According to DFT-PBEsol, Ti4Co5Pt in P4/mmm has a D(E) averaged from about 0.2 eV below to about 0.2 eV above E_F of 0.963 states/eV per atom.
At the mBJ level, wurtzite cadmium sulfide in P63mc shows an effective mass of electrons of 0.25 m_e. Experiment gives it an electron mass of 0.2 m_e (0 K).
According to DFT-PBE, Pt3PdGeSi3 in Pm (-0.8% biaxial strain in the (001) plane) has a D(E) averaged from about 0.2 eV below to about 0.2 eV above E_F of 0.275 states/eV per atom, a strain energy of 1.544 meV per atom and an average in-plane stress (tensile positive) of -1.833 GPa.
At the DFT (LDA) level, WC-type molybdenum phosphide shows a D(E) averaged from about 0.2 eV below to about 0.2 eV above E_F of 0.410 states/eV per atom and a ⟨v_F⟩ of 5.995 10⁵ m/s.
At the HSE06@PBE level, rock-salt thallium bromide in Fm-3m (-1.2% strain applied along the [001] axis) shows a theoretical minimum direct band gap of 2.457 eV. In the lab, unstrained TlBr (CsCl structure, Pm-3m) shows a smallest direct gap of 3.02 eV (4.2 K, X6+ to X6-).
According to DFT-r2SCAN, Mn2Zn2Nb2O9 in P-3c1 has a theoretical gap between occupied and unoccupied bands at the sampled k-points (may overestimate the band gap, reported as 0 below 0.1 eV) of 1.70 eV.
At the PET-OMat-S (machine-learned potential) level, NbMnFe4 in P-6m2 (+2% isotropic strain within the (0001) plane) shows a volume of 12.7 A^3/atom.
At the DFT-r2SCAN level, NbTi3Si2Ge2 in Pmm2 (+1.6% isotropic strain within the (001) plane) shows a cell parameter a of 2.985 angstrom, a b of 8.566 angstrom, a lattice constant c of 5.017 angstrom, a crystallographic density D_x of 5.669 g/cm³, a mean NN distance of 2.717 angstrom and a shortest Si–X distance (X in the first shell) of 2.701 angstrom.
According to PBE0, orthorhombic germanium monosulfide in Pnma (+1% isotropic strain within the (100) plane) has a theoretical VBM–CBM gap of 2.64 eV. In the lab, unstrained GeS (orthorhombic layered, Pnma) shows a band gap of 1.69 eV (80 K, optical absorption).
At the DFT-PBEsol level, ordered NbAs0.25P0.75 in C2 (+2.4% isotropic strain within the (001) plane) shows a D(E) averaged from about 0.2 eV below to about 0.2 eV above E_F of 0.143 states/eV per atom, a strain energy of 23.32 meV per atom and an average in-plane stress (tensile positive) of 9.524 GPa.
According to DFT-PBEsol, RuSe2 in Pa-3 has a theoretical minimum direct band gap of 0.548 eV.
At the AM05 level, antifluorite Li2S in Fm-3m (remark: without LO-TO splitting) shows an ω_max(Γ) of 375 cm-1. Experimentally, it has a highest zone-centre phonon of 373 cm⁻¹ (powder, Raman spectroscopy).
According to DFT-r2SCAN, rock-salt strontium oxide in Fm-3m has a cell parameter a of 5.169 angstrom, a crystallographic density D_x of 4.982 g/cm³, a mean NN distance of 2.585 angstrom, a shortest O–X distance (X in the first shell) of 2.585 angstrom and a maximum distance from O to its first-shell neighbors of 2.585 angstrom. Measurements on it find a = 5.15 Å (rock salt) and a density of 5.02 g/cm³.
According to DFT-r2SCAN, Hf2SnSe6 in Immm has a D(E) averaged from about 0.2 eV below to about 0.2 eV above E_F of 0.413 states/eV per atom.
According to optB88-vdW, Hf2CSi in Pmmn (pressure: 3 GPa) has a D(E) averaged from about 0.2 eV below to about 0.2 eV above E_F of 0.225 states/eV per atom.
At the DFT-PBEsol level, Sn4Ge3C in P-43m (+2.4% strain applied along the [111] axis) shows a volume of 25.2 A^3/atom.
According to DFT (LDA), Cd5Al3 in F222 (remark: doubtful) has a D(E) averaged from about 0.2 eV below to about 0.2 eV above E_F of 0.361 states/eV per atom.
At the DFT-r2SCAN level, GeAl in Cmmm (remark: doubtful: it includes the strain energy of another functional's geometry) shows a formation enthalpy of 0.32 eV atom⁻¹.
According to DFT-PBE, InGaAl2O6 in R3 (pressure: 6 GPa) has a theoretical minimum direct band gap of 3.426 eV.
According to MACE-MPA-0 (machine-learned potential), Al3PAs2 in P3m1 has a bulk modulus of 88 GPa.
According to DFT-PBE, zinc-blende boron phosphide in F-43m (+1.5% strain applied along the [111] axis) (remark: without LO-TO splitting) has an ω_max(Γ) of 796 cm-1. Experiment gives unstrained BP (zinc blende, F-43m) a highest zone-centre phonon of 794 cm⁻¹ (300 K, Raman scattering).
At the DFT-PBEsol level, ScCu2InO4 in P-3m1 (remark: doubtful) shows a static dielectric constant ε_0 of 11.3.
According to SevenNet-l3i5 (machine-learned potential), Mn3ISn2N in R3m (remark: doubtful: it relaxed to a cell whose proportions differ from the given one's by over 8%) has a wavenumber of the lowest-lying optical phonon at the Brillouin zone centre (negative if imaginary) of 77.30 cm-1.
According to PBE+U, AgFeRhF6 in P42nm has a magnetization M of 0.44 Bohr magnetons per atom.
At the optB88-vdW level, ZrHfSiN in R3m shows a D(E) averaged from about 0.2 eV below to about 0.2 eV above E_F of 0.443 states/eV per atom and a ⟨v_F⟩ of 5.827 10⁵ m/s.
At the DFT (LDA) level, Cu2SeBr2 in Pmmm (pressure: 1 GPa) shows a volume of 23.4 A^3/atom.
According to DFT-PBEsol, half-Heusler ScAuSn (-1.5% strain applied along the [001] axis) has a wavenumber of the lowest-lying optical phonon at the Brillouin zone centre (negative if imaginary) of 162.5 cm-1.
According to MACE-MPA-0 (machine-learned potential), Cu2BaGeO4 in P-3m1 has an elastic stiffness coefficient c44 of 7.06 GPa.
According to DFT-PBE, double perovskite Cs2AgInBr6 in Fm-3m (at 1.5 GPa) (remark: without LO-TO splitting) has an ω_max(Γ) of 169 cm-1.
According to DFT-PBE, TlGaSSe in P4/mmm (on the lattice of TlInSSe) has a D(E) averaged from about 0.2 eV below to about 0.2 eV above E_F of 0.562 states/eV per atom and a ⟨v_F⟩ of 6.348 10⁵ m/s.
At the r2SCAN+D3(BJ) level, Mo3ReS5Se3 in P3m1 shows a D(E) averaged from about 0.4 eV below to about 0.4 eV above E_F of 0.274 states/eV per atom.
According to LAK, BiSbTe3 in Cm (remark: doubtful: it includes the strain energy of another functional's geometry) has a total energy with respect to the Cm configuration with 41% unlike-atom pairs of 2.737 meV per atom.